{"compound": "CaAc₂HfS₆", "space_group": "P2₁/c, #14", "method": "HSE06", "computed VBM–CBM gap [eV]": 3.1}
{"compound": "Na₃BN₂", "space_group": "P4₂/mnm, #136", "method": "HSE06", "computed VBM–CBM gap [eV]": 2.6}
{"compound": "Cu₂In₃Si₆As₉", "space_group": "P1, #1", "method": "HSE06", "computed VBM–CBM gap [eV]": 1.2}
{"compound": "KSn₂S₄", "space_group": "R3̄m, #166", "method": "HSE06", "computed VBM–CBM gap [eV]": 0.0}
{"compound": "RbOCN (rubidium cyanate)", "space_group": "P4/mmm, #123", "method": "HSE06", "computed VBM–CBM gap [eV]": 5.6}
{"compound": "SnP₂O₄F₅", "space_group": "P4/nnc, #126", "method": "HSE06", "computed VBM–CBM gap [eV]": 5.0}
{"compound": "SnOF₂", "space_group": "C2/c, #15", "method": "HSE06", "computed VBM–CBM gap [eV]": 3.6}
{"compound": "NaLiNb₂O₆", "space_group": "R3, #146", "method": "G0W0 with spin-orbit coupling", "computed VBM–CBM gap [eV]": 5.1}
{"compound": "Ga₃AsS₃", "space_group": "Amm2, #38", "method": "HSE06", "computed VBM–CBM gap [eV]": 2.2}
{"compound": "LiAsP₂O₇", "space_group": "P2₁, #4", "method": "PBEsol", "computed VBM–CBM gap [eV]": 4.6}
{"compound": "Na4HgP2", "space_group": "R-3m", "method": "G0W0 with spin-orbit coupling", "computed VBM–CBM gap [eV]": 2.1}
{"compound": "NaCuZrS₃", "space_group": "Cmcm, #63", "method": "HSE06", "computed VBM–CBM gap [eV]": 1.4, "lab value": "band gap = 1.4 eV (powder, diffuse reflectance)"}
{"compound": "N2S3O", "space_group": "Cc", "method": "HSE06", "computed VBM–CBM gap [eV]": 3.1}
{"compound": "K3Nb2Cl15", "space_group": "C2", "method": "HSE06", "computed VBM–CBM gap [eV]": 3.0}
{"compound": "MnFeO₃", "space_group": "P1̄, #2", "method": "r2SCAN+U", "computed VBM–CBM gap [eV]": 0.8}
{"compound": "Li₂GeSiO₅", "space_group": "Cm, #8", "method": "HSE06", "computed VBM–CBM gap [eV]": 5.5}
{"compound": "CsIn₃", "space_group": "I4̄m2, #119", "method": "HSE06", "computed VBM–CBM gap [eV]": 0.2}
{"compound": "CsTaSe₃", "space_group": "Cmc2₁, #36", "method": "HSE06", "computed VBM–CBM gap [eV]": 0.5}
{"compound": "Tl2HgZnS4", "space_group": "P3m1", "method": "HSE06", "computed VBM–CBM gap [eV]": 0.9}
{"compound": "orthorhombic thallium(I) iodide", "method": "HSE06", "computed VBM–CBM gap [eV]": 2.6, "lab value": "band gap = 2.8 eV"}
{"compound": "Sr2HgAs2", "space_group": "Cmc21", "method": "HSE06", "computed VBM–CBM gap [eV]": 0.7}
{"compound": "Sn2Te3I4", "space_group": "P-3m1", "method": "HSE06", "computed VBM–CBM gap [eV]": 1.1}
{"compound": "MgZn(CN₂)₂", "space_group": "C2/m, #12", "method": "HSE06", "computed VBM–CBM gap [eV]": 4.1}
{"compound": "KAuSe", "space_group": "Cmcm", "method": "HSE06", "computed VBM–CBM gap [eV]": 2.7}
{"compound": "AgSbS₂ (silver antimony sulfide)", "space_group": "Fd3̄m, #227", "method": "HSE06", "computed VBM–CBM gap [eV]": 0.9, "lab value": "AgSbS2 (miargyrite, monoclinic, Cc): band gap = 1.72 eV (powder, diffuse reflectance spectroscopy)"}
{"compound": "CdTh₂N₂", "space_group": "I4/mmm, #139", "method": "r²SCAN", "computed VBM–CBM gap [eV]": 0.0}
{"compound": "CuGaBr₄", "space_group": "P4̄2c, #112", "method": "DD-r2SCANH with spin-orbit coupling", "computed VBM–CBM gap [eV]": 4.3}
{"compound": "SbTeCl", "space_group": "Pmn2₁, #31", "method": "HSE06", "computed VBM–CBM gap [eV]": 0.6}
{"compound": "Zn3In2O6", "space_group": "R3m", "method": "HSE06", "computed VBM–CBM gap [eV]": 2.2, "lab value": "Zn3In2O6 (lamellar, wurtzite-type ZnO slabs interspersed with InO3 lamella, R-3m): band gap = 2.6 eV"}
{"compound": "Pb₂TeO₅", "space_group": "C2/c, #15", "method": "HSE06", "computed VBM–CBM gap [eV]": 3.4}
{"compound": "TeO₂ (tellurium dioxide)", "space_group": "P2₁2₁2₁, #19", "method": "G0W0 with spin-orbit coupling", "computed VBM–CBM gap [eV]": 4.5, "lab value": "TeO2 (amorphous): optical gap = 3.37 eV"}
{"compound": "SrBiS₂Br", "space_group": "Pnma, #62", "method": "DD-r2SCANH with spin-orbit coupling", "computed VBM–CBM gap [eV]": 2.5}